{"compound": "monoclinic CrCoSb4", "space_group": "No. 10", "method": "DFT-PBE", "total magnetic moment per atom [μ_B/atom]": 0.32}
{"compound": "CoPdGe", "space_group": "P-62m", "method": "DFT-PBE", "total magnetic moment per atom [μ_B/atom]": 0.27}
{"compound": "orthorhombic Ba4CoNbO8", "space_group": "No. 65", "method": "DFT-r2SCAN", "total magnetic moment per atom [μ_B/atom]": 0.00}
{"compound": "hexagonal SbVP2Cl2", "space_group": "No. 187", "method": "DFT (LDA)", "remark": "doubtful", "total magnetic moment per atom [μ_B/atom]": 0.00}
{"compound": "tetragonal La2TiFeO6", "space_group": "No. 123", "system": "pressurized to 5 GPa", "method": "DFT-PBE", "total magnetic moment per atom [μ_B/atom]": 0.14}
{"compound": "cubic Mn3Ge", "space_group": "No. 221", "system": "at the lattice parameters of Ni3Ge", "method": "DFT-PBEsol", "total magnetic moment per atom [μ_B/atom]": 1.20, "lab value": "unstrained Mn3Ge (D0_22, I4/mmm): saturation moment per atom = 0.23 μB (298 K, composition Mn3.4Ge)"}
{"compound": "perovskite strontium cobaltate", "system": "(001) biaxial strain, ε_∥ = -2.4%, ε_⊥ = 0", "method": "SCAN", "total magnetic moment per atom [μ_B/atom]": 0.53, "lab value": "unstrained SrCoO3 (cubic perovskite, Pm-3m): saturation moment per atom = 0.5 μB"}
{"compound": "cubic CaMn3Si4O12", "space_group": "No. 204", "method": "PBE+U", "total magnetic moment per atom [μ_B/atom]": 0.25}
{"compound": "Cu5Ni", "space_group": "P-6m2", "method": "DFT-PBEsol", "total magnetic moment per atom [μ_B/atom]": 0.01}
{"compound": "CuMnSb", "space_group": "I-4m2", "system": "-4.5% uniaxial strain along [100], other dimensions held", "method": "revTPSS", "total magnetic moment per atom [μ_B/atom]": 0.00}
{"compound": "trigonal CdCu3O4", "space_group": "No. 156", "method": "DFT-PBE", "total magnetic moment per atom [μ_B/atom]": 0.16}
{"compound": "Fe4Co3Ni", "space_group": "Im-3m", "method": "RPBE", "total magnetic moment per atom [μ_B/atom]": 2.14}
{"compound": "B2 CoFe", "system": "(001)-plane biaxial strain: +1%", "method": "r²SCAN+rVV10", "total magnetic moment per atom [μ_B/atom]": 2.41, "lab value": "unstrained CoFe (Pm-3m): saturation moment per atom = 2.4 μB (nearly complete atomic order)"}
{"compound": "Ba3Ti3O8", "space_group": "C2/m", "method": "DFT-r2SCAN", "total magnetic moment per atom [μ_B/atom]": 0.07}
{"compound": "L21 Co2MnGa", "system": "+1.5% strain along [110], no Poisson relaxation", "method": "DFT-PBE", "total magnetic moment per atom [μ_B/atom]": 1.03, "lab value": "unstrained Co2MnGa (L21 full Heusler (Cu2MnAl type), Fm-3m): saturation moment per atom = 1.012 μB (magnetometry)"}
{"compound": "Li2VCrO4", "space_group": "C2/m", "system": "+3% uniaxial strain along [001]", "method": "DFT-PBE", "total magnetic moment per atom [μ_B/atom]": 0.00}
{"compound": "Bi2Mn4O9", "space_group": "Pbam", "method": "DFT-r2SCAN", "total magnetic moment per atom [μ_B/atom]": 1.07}
{"compound": "tetragonal Cu2Mn2AsSb", "space_group": "No. 99", "method": "DFT-r2SCAN", "remark": "not the ground state", "total magnetic moment per atom [μ_B/atom]": 1.35}
{"compound": "rhombohedral chromic oxide", "space_group": "No. 167", "system": "uniaxial strain ∥ [0001]: -0.75%", "method": "DFT (LDA)", "total magnetic moment per atom [μ_B/atom]": 0.00}
{"compound": "cubic VMnNiSi", "space_group": "No. 216", "system": "pressurized to 16 GPa", "method": "DFT-PBE", "total magnetic moment per atom [μ_B/atom]": 0.41}
{"compound": "rhombohedral Co2PtNi2", "space_group": "No. 166", "system": "(0001)-plane biaxial strain: +1.6%", "method": "DFT-PBE", "total magnetic moment per atom [μ_B/atom]": 1.03}
{"compound": "cubic CoTi", "space_group": "No. 221", "system": "at the lattice parameters of CoFe", "method": "DFT-PBE", "remark": "doubtful", "total magnetic moment per atom [μ_B/atom]": 0.29}
{"compound": "hexagonal TiFe6Ge6", "space_group": "No. 191", "method": "DFT-PBE", "total magnetic moment per atom [μ_B/atom]": 0.00}
{"compound": "hexagonal FeNbAs2Cl2", "space_group": "No. 187", "method": "DFT (LDA)", "total magnetic moment per atom [μ_B/atom]": 0.00}